Calculated properties

trigonal InAl₂BSb₄ (P3m1) / HSE06 / electronic density of states near the Fermi level (within about 0.2 eV) 0.039 states/eV per atom
trigonal NbSTe (P3m1) / PBEsol+SOC / electronic density of states near the Fermi level (within about 0.2 eV) 0.801 states/eV per atom
orthorhombic Ga₂AlP₂N (Imm2) / PBEsol / m_e* 0.38 m_0
monoclinic VZnBr₄ (C2/m), on the lattice of VCdBr4 / HSE06+D3(BJ) / calculated band gap 2.87 eV
monoclinic La₃Bi₆SbAs₂ (C2/m), +1% biaxial strain in the (010) plane / HISS+SOC / calculated band gap 0.00 eV
tetragonal Hf₃Zn₂In (P4/mmm), +0.5% uniaxial strain along [001] / optB88-vdW / electronic density of states near the Fermi level (within about 0.2 eV) 0.771 states/eV per atom
tetragonal Mg₂TiRh₄In (P4/mmm) / rVV10 / enthalpy of formation -0.65 eV atom⁻¹
tetragonal CoAg₂Cu (P4/mmm) / EAM (force field) / stiffness matrix element C44 65.21 GPa / VRH Poisson's ratio 0.355 / longitudinal wave velocity of the polycrystalline aggregate 4.470 km/s / polycrystalline shear wave velocity 2.117 km/s / Debye characteristic temperature from elastic data 290.3 K
famatinite Cu3SbS4 (I-42m), +2.4% biaxial strain in the (100) plane / r2SCAN / calculated band gap 0.00 eV; vs experimental value: unstrained Cu3SbS4 (famatinite, I-42m): band gap 0.74 eV (298 K)
monoclinic Co₄Ir₂Ni₃ (C2/m) / r2SCAN / net spin moment 1.29 μ_B/atom
cubic HfPdCuIn (F4̄3m), +1.5% biaxial strain in the (110) plane / r2SCAN+D3(BJ)-ATM+SOC / volume per atom 16.9 Å³ per atom
cubic ReO₃, at 6 GPa / HSE06 / calculated band gap 0.00 eV; vs experimental value: ReO3 (Pm-3m) at ambient pressure: band gap 0 eV (a metal, no gap)
tetragonal InGa₂AlP₄ (I4̄) / r2SCAN / density 3.897 g/cm3 / mean NN distance 2.387 Å / cell length a 5.575 Å / unit-cell parameter c 11.11 Å / avg. distance from In to its 4 NNs 2.533 Å / avg. distance from Ga to its 4 NNs 2.370 Å
orthorhombic In₂Au₄SbBi (Fmmm) / PBEsol / bulk modulus B 82 GPa
cubic Rb₄Ta₃NbO₁₂ (Im3̄m) / LDA / volume per atom 12.9 Å³ per atom
trigonal Ca₂MgTe₃ (P3̄m1) / HSE06 / calculated min. direct gap 3.183 eV
MgHfNi4 (F-43m) / r2SCAN / dimensionless electron–phonon coupling λ_el-ph 0.305 / electron mean free path at 300 K 5.886 nm
cubic InTe (Fm3̄m), +4.5% shear strain between [001] and [110] / PBEsol / electronic density of states near the Fermi level (within about 0.2 eV) 0.463 states/eV per atom / average Fermi velocity 9.987 10⁵ m/s / strain energy 2.733 meV/atom / shear stress 0.657 GPa
Cs2LiInF6 (P-3m1) / optB88-vdW / stiffness matrix element C33 81.49 GPa / stiffness matrix element C44 8.07 GPa / VRH Poisson's ratio 0.318 / longitudinal wave velocity of the polycrystalline aggregate 3.305 km/s / polycrystalline shear wave velocity 1.709 km/s / Debye characteristic temperature from elastic data 216.8 K
tetragonal Ba₂SrSc (P4mm) / PBEsol / electronic density of states near the Fermi level (within about 0.2 eV) 1.430 states/eV per atom / G_VRH 9.26 GPa / polycrystalline Young's modulus (Hill) 22.70 GPa / directionally averaged bare plasma frequency 2.022 eV / intraband plasma energy for polarisation parallel to the basal plane 2.028 eV / intraband plasma frequency ω_p (E ∥ c) 2.011 eV
tetragonal CsRbCa₂Bi₂ (P4mm) / PBEsol (remark: doubtful) / ε(0) 12.1
hexagonal AuSn (P6̄m2), on the lattice of AuAl / r2SCAN (remark: doubtful) / average Fermi velocity 9.859 10⁵ m/s
BaSrPdAg (F-43m) / MS2 / electronic density of states near the Fermi level (within about 0.2 eV) 0.571 states/eV per atom / average Fermi velocity 5.376 10⁵ m/s
trigonal Pb₂Be₂SSe₃ (P3m1) / r2SCAN / calculated band gap 0.38 eV